compound; symmetry; case; functional; result; measured
B1 ScSe; -; -; r²SCAN; "length of lattice vector a 5.468 Å; density 5.034 g cm⁻³; average nearest-neighbor distance 2.734 Å; average distance between Se and its 6 nearest neighbours 2.734 Å"; a = 5.398 Å (NaCl type, 298 K)
CdSnZnO3; P21/m; Cu substituting for Zn, 1 in 4; r²SCAN+D3(BJ); "length of lattice vector a 5.079 Å; b 4.265 Å; cell length c 7.533 Å; average bond length at the dopant site (5 nearest neighbors) 2.090 Å; relative change in mean atomic volume -0.080 %"; -
Ca2Ag7Al3; P2/m; -; r²SCAN; "length of lattice vector a 5.658 Å; b 4.518 Å; cell length c 9.321 Å"; -
AuCu2Zn; Pmm2; In substituting for Zn, 1 in 8; r²SCAN; "length of lattice vector a 2.807 Å; b 3.526 Å; cell length c 5.582 Å; average bond length at the dopant site (12 nearest neighbors) 2.775 Å; relative change in mean atomic volume 1.822 %"; -
monoclinic ordered Cd0.6Zn0.4S; C2, No. 5; P(S) defect (site 2 of 3), with 20% phosphorus; r²SCAN; "length of lattice vector a 12.56 Å; b 5.711 Å; cell length c 8.864 Å; average bond length at the dopant site (4 nearest neighbors) 2.414 Å; relative change in mean atomic volume 0.210 %"; -
trigonal Al3 As3 Ga1 P1; P3m1, No. 156; Ge(P) defect, 1-in-4 replacement; r²SCAN; "length of lattice vector a 3.974 Å; cell length c 13.15 Å; average bond length at the dopant site (4 nearest neighbors) 2.453 Å; relative change in mean atomic volume 0.994 %"; -
orthorhombic magnesium cadmium tin oxide MgCd3Sn2O8; Imm2, No. 44; In(Sn) defect, 1-in-4 replacement; r²SCAN; "length of lattice vector a 6.332 Å; b 6.422 Å; cell length c 9.284 Å; average bond length at the dopant site (6 nearest neighbors) 2.193 Å; relative change in mean atomic volume 0.130 %"; -
rhombohedral platinum telluride PtTe; R-3m, No. 166; -; r²SCAN+rVV10; "length of lattice vector a 3.965 Å; cell length c 20.22 Å"; a = 3.961, c = 19.815 Å (ZrCl-type rhombohedral, 200 K, hexagonal setting, single crystal x-ray diffraction)
orthorhombic ruthenium silicide Ru2Si; Pnma, No. 62; Mn(Si) defect, 1-in-8 replacement; r²SCAN; "length of lattice vector a 5.239 Å; b 3.995 Å; cell length c 7.450 Å; average bond length at the dopant site (10 nearest neighbors) 2.540 Å; relative change in mean atomic volume -0.265 %"; -
delafossite PdCoO2; R-3m, No. 166; Au(Co) defect, 1-in-7 replacement; r²SCAN; "length of lattice vector a 2.880 Å; cell length c 17.91 Å; average bond length at the dopant site (6 nearest neighbors) 2.082 Å; relative change in mean atomic volume 4.825 %"; -
rhombohedral Zr-Ru-In compound Zr6RuIn; R-3, No. 148; -; r²SCAN; "length of lattice vector a 8.212 Å; cell length c 8.888 Å"; -
Sc3NbO; R-3m; Sn substituting for Nb, 1 in 7; r²SCAN; "length of lattice vector a 6.273 Å; cell length c 7.690 Å; average bond length at the dopant site (12 nearest neighbors) 3.190 Å; relative change in mean atomic volume 0.790 %"; -
monoclinic ordered CdS0.625Te0.375; Cm, No. 8; P(S) defect (site 5 of 5), 1-in-10 replacement; r²SCAN; "length of lattice vector a 28.81 Å; b 4.276 Å; cell length c 7.499 Å; average bond length at the dopant site (4 nearest neighbors) 2.496 Å; relative change in mean atomic volume -0.179 %"; -
orthorhombic As3 Ga2 In3 P2; Imm2, No. 44; B(Ga) defect (next to 4 As), 1-in-6 replacement; r²SCAN; "length of lattice vector a 4.073 Å; b 4.085 Å; cell length c 29.20 Å; average bond length at the dopant site (4 nearest neighbors) 2.171 Å; relative change in mean atomic volume -2.964 %"; -
CdZn5Te6; R3; -; r²SCAN; "length of lattice vector a 7.559 Å; cell length c 21.54 Å"; -
hexagonal Ca-Sn compound Ca3Sn; P6_3/m, No. 176; -; r²SCAN; "length of lattice vector a 7.250 Å; cell length c 5.561 Å"; -
hexagonal Mo3 S6 Se2 V1; P-6m2, No. 187; -; r²SCAN+rVV10; "length of lattice vector a 3.206 Å; cell length c 25.10 Å"; -
monoclinic Pb7 S3 Se4; C2/m, No. 12; N(S) defect (site 2 of 2), 1-in-9 replacement; r²SCAN; "length of lattice vector a 7.444 Å; b 4.253 Å; cell length c 24.76 Å; average bond length at the dopant site (6 nearest neighbors) 2.767 Å; relative change in mean atomic volume -1.357 %"; -
Mo6PtGa; Pm-3; -; r²SCAN; length of lattice vector a 4.964 Å; -
tetragonal Ba-Rh-Pd-Ga compound Ba2RhPdGa; P4/nmm, No. 129; -; r²SCAN; "length of lattice vector a 4.493 Å; cell length c 14.86 Å; density 6.130 g cm⁻³; average nearest-neighbor distance 2.913 Å; shortest nearest-neighbor distance 2.497 Å"; -
C15 HfFe2; -; Ta(Hf) defect, with 25% tantalum; r²SCAN; "length of lattice vector a 6.984 Å; average bond length at the dopant site (16 nearest neighbors) 2.918 Å; relative change in mean atomic volume -1.907 %"; -
Rh4Ge3Si; Pm; As substituting for Ge (site 3 of 3), 1 in 12; r²SCAN; "length of lattice vector a 5.615 Å; b 3.296 Å; cell length c 6.390 Å; average bond length at the dopant site (8 nearest neighbors) 2.605 Å; relative change in mean atomic volume 0.453 %"; -
Rb2PdF2Cl2; Pmm2; K substituting for Rb (site 2 of 2), 1 in 8; r²SCAN; "length of lattice vector a 3.899 Å; b 6.735 Å; cell length c 6.789 Å; average bond length at the dopant site (4 nearest neighbors) 2.864 Å; relative change in mean atomic volume -1.155 %"; -
monoclinic S1 Se3 Sn1 Ti1; Cm, No. 8; -; r²SCAN+D3(BJ); "length of lattice vector a 13.79 Å; b 3.625 Å; cell length c 12.94 Å; density 5.082 g cm⁻³; average nearest-neighbor distance 2.551 Å; conventional-cell β 118.3 degrees"; -